{"formula": "orthorhombic Al2PdBaO5", "sg": "Cmcm", "xc": "HSE", "formation energy [eV per atom]": -2.53}
{"formula": "monoclinic TaRuAgO5", "sg": "P2/m", "xc": "r²SCAN", "formation energy [eV per atom]": -1.72}
{"formula": "rhombohedral Nb4CrS8", "sg": "R3m", "xc": "r2SCAN+rVV10", "formation energy [eV per atom]": -1.30}
{"formula": "orthorhombic PtBaTe2", "sg": "Cmcm", "xc": "r²SCAN", "formation energy [eV per atom]": -1.08}
{"formula": "tetragonal SnMoBa2As4", "sg": "P4_2/mcm", "xc": "r²SCAN", "formation energy [eV per atom]": -0.61}
{"formula": "tetragonal AlReNi2", "sg": "I4/mmm", "case": "NSP calculation", "xc": "r²SCAN", "formation energy [eV per atom]": -0.06}
{"formula": "orthorhombic AgRuV2", "sg": "Cmmm", "xc": "r²SCAN", "formation energy [eV per atom]": -0.01}
{"formula": "tetragonal Li4OCl2", "sg": "I4/mmm", "xc": "r²SCAN", "formation energy [eV per atom]": -2.02}
{"formula": "monoclinic Ti2ZrO5", "sg": "P2_1/c", "xc": "r2SCAN+U", "formation energy [eV per atom]": -3.38}
{"formula": "SrScO", "sg": "P4/nmm", "xc": "r²SCAN", "formation energy [eV per atom]": -1.94}
{"formula": "B1 SrSe", "xc": "r²SCAN", "formation energy [eV per atom]": -2.38, "observed": "formation enthalpy = -385.8 kJ/mol (298 K)"}
{"formula": "monoclinic SnZr2O5", "sg": "P2_1/m", "xc": "r2SCAN+rVV10", "formation energy [eV per atom]": -3.02}
{"formula": "monoclinic Ga5CaSi3", "sg": "C2/m", "xc": "r²SCAN", "formation energy [eV per atom]": -0.19}
{"formula": "monoclinic Zn6Te2Se4O8", "sg": "P2_1", "xc": "r2SCAN+rVV10", "formation energy [eV per atom]": -1.11}
{"formula": "BaCuO2", "sg": "Cmcm", "xc": "r2SCAN+U", "formation energy [eV per atom]": -1.91}
{"formula": "FeScTaO5", "sg": "Cc", "xc": "r2SCAN+U", "formation energy [eV per atom]": -2.99}
{"formula": "Ag2Se", "sg": "P42/m", "case": "no spin", "xc": "HSE", "formation energy [eV per atom]": -0.17, "observed": "Ag2Se (P212121): formation enthalpy = -42.72 kJ/mol (powder, 298.15 K, EMF of solid-state galvanic cells)"}
{"formula": "hexagonal Zr3PbO2", "sg": "P6_3/mmc", "xc": "r2SCAN+rVV10", "formation energy [eV per atom]": -1.87}
{"formula": "hexagonal NbSn2Te6", "sg": "P6_3/mmc", "xc": "r2SCAN+rVV10", "formation energy [eV per atom]": -0.23}
{"formula": "orthorhombic ZnAg3O2", "sg": "Pmm2", "xc": "r²SCAN", "formation energy [eV per atom]": -0.58}
{"formula": "orthorhombic WRu2O6", "sg": "Pmn2_1", "xc": "r2SCAN+U", "formation energy [eV per atom]": -1.49}
{"formula": "Rh2MnAl", "sg": "Fm-3m", "xc": "r²SCAN", "formation energy [eV per atom]": -0.85}
{"formula": "Hg3Bi2P4", "sg": "C2/m", "xc": "r2SCAN+rVV10", "formation energy [eV per atom]": 0.13}
{"formula": "monoclinic WTiO5", "sg": "P2_1/c", "xc": "r2SCAN+rVV10", "formation energy [eV per atom]": -2.76}